Relaxed structures from a DFT study of GaN (P63mc) with Cl on 1.39% of the N sites (6.1×10²⁰ cm⁻³); periodic array of neutral dopants, at the undoped r2SCAN lattice

They can include metastable forms, forms that only their symmetry keeps from distorting, and reference structures, such as a clean host or a free molecule. Many lattices were held, and may come from another functional.

A doped cell (1 Cl, 72 Ga and 71 N atoms), relaxed in r2SCAN on the undoped crystal's lattice:
144
Lattice="0 11.0292 0 -9.5516 5.5146 0 0 0 15.5533" pbc="T T T"
Cl 0 1.838 1.913
N -4.767 4.59 1.95
N -1.618 4.63 1.943
N -6.325 7.358 1.943
N -3.184 7.353 1.933
N 0 7.363 1.95
N -7.934 10.145 1.943
N -4.785 10.105 1.95
N -1.609 10.07 1.943
N -6.368 12.867 1.933
N -3.227 12.873 1.943
N -7.943 15.585 1.943
Ga -3.186 3.677 2.613
Ga -4.726 6.421 2.598
Ga -1.606 6.484 2.598
Ga -6.366 9.192 2.613
Ga -3.22 9.154 2.598
Ga 0 9.189 2.613
Ga -4.826 11.936 2.598
Ga -7.946 11.998 2.598
Ga -6.332 14.668 2.598
Ga 0 4.066 2.733
Ga -7.622 6.239 2.733
Ga -1.929 11.754 2.733
N -4.774 6.435 4.547
N -1.594 6.435 4.547
N -3.184 9.189 4.547
N -7.958 11.95 4.547
N -4.778 11.949 4.547
N -6.367 14.703 4.547
N -3.182 3.676 4.557
N 0 3.699 4.588
N -7.94 6.423 4.588
N -6.369 9.19 4.557
N 0 9.193 4.557
N -1.611 11.937 4.588
Ga 0 1.838 5.19
Ga -3.209 1.852 5.23
Ga -4.78 4.598 5.198
Ga -1.616 4.611 5.23
Ga 0 7.348 5.198
Ga -6.342 7.366 5.23
Ga -3.184 7.353 5.206
Ga -7.935 10.125 5.23
Ga -4.772 10.113 5.198
Ga -1.593 10.081 5.23
Ga -6.368 12.867 5.206
Ga -7.959 15.596 5.23
N 0 1.838 7.134
N -4.777 4.596 7.141
N -3.184 7.353 7.147
N 0 7.351 7.141
N -4.775 10.111 7.141
N -6.368 12.867 7.147
N -3.187 1.839 7.161
N -1.595 4.598 7.161
N -6.364 7.354 7.161
N -7.957 10.113 7.161
N -1.593 10.107 7.161
N -7.959 15.621 7.161
Ga -1.59 0.92 7.79
Ga -6.361 3.674 7.79
Ga -3.19 3.68 7.792
Ga 0 3.674 7.79
Ga -7.961 6.435 7.79
Ga -4.77 6.429 7.79
Ga -1.591 6.441 7.79
Ga -6.361 9.195 7.792
Ga -3.19 9.188 7.79
Ga 0 9.184 7.792
Ga -4.781 11.944 7.79
Ga -7.961 11.955 7.79
N -1.591 0.92 9.742
N -6.363 3.674 9.733
N -3.189 3.679 9.733
N 0 3.675 9.742
N -7.961 6.434 9.742
N -4.772 6.431 9.733
N -1.592 6.439 9.733
N -6.363 9.194 9.733
N -3.188 9.189 9.733
N 0 9.185 9.733
N -4.78 11.946 9.733
N -7.96 11.953 9.733
Ga 0 1.838 10.375
Ga -4.778 4.597 10.371
Ga -1.6 4.602 10.356
Ga -6.358 7.357 10.356
Ga -3.184 7.353 10.368
Ga 0 7.35 10.371
Ga -7.952 10.116 10.356
Ga -4.773 10.111 10.371
Ga -1.593 10.1 10.356
Ga -6.368 12.867 10.368
Ga -3.193 12.871 10.356
Ga -7.958 15.615 10.356
N -4.776 4.596 12.321
N -1.607 4.609 12.306
N -6.349 7.359 12.306
N -3.184 7.353 12.319
N 0 7.353 12.321
N -7.945 10.123 12.306
N -4.776 10.11 12.321
N -1.596 10.091 12.306
N -6.368 12.867 12.319
N -3.203 12.874 12.306
N -7.956 15.605 12.306
N 0 1.838 12.359
Ga -3.186 3.678 12.949
Ga 0 3.73 12.889
Ga -7.913 6.407 12.889
Ga -6.366 9.192 12.949
Ga 0 9.188 12.949
Ga -1.638 11.922 12.889
Ga -4.767 6.43 12.951
Ga -1.593 6.443 12.951
Ga -3.191 9.185 12.951
Ga -4.785 11.945 12.951
Ga -7.958 11.958 12.951
Ga -6.36 14.699 12.951
N -6.362 3.676 14.907
N -3.179 3.673 14.909
N 0 3.717 14.866
N -7.924 6.413 14.866
N -4.772 6.429 14.907
N -1.59 6.439 14.907
N -6.373 9.188 14.909
N -3.19 9.19 14.907
N 0 9.197 14.909
N -4.779 11.944 14.907
N -1.627 11.928 14.866
N -7.962 11.954 14.907
Ga 0 1.838 15.053
Ga -4.772 4.593 15.543
Ga -1.6 4.607 15.533
Ga -6.354 7.354 15.533
Ga -3.184 7.353 15.53
Ga 0 7.357 15.543
Ga -7.951 10.122 15.533
Ga -4.78 10.108 15.543
Ga -1.598 10.097 15.533
Ga -6.368 12.867 15.53
Ga -3.198 12.869 15.533
Ga -7.954 15.612 15.533
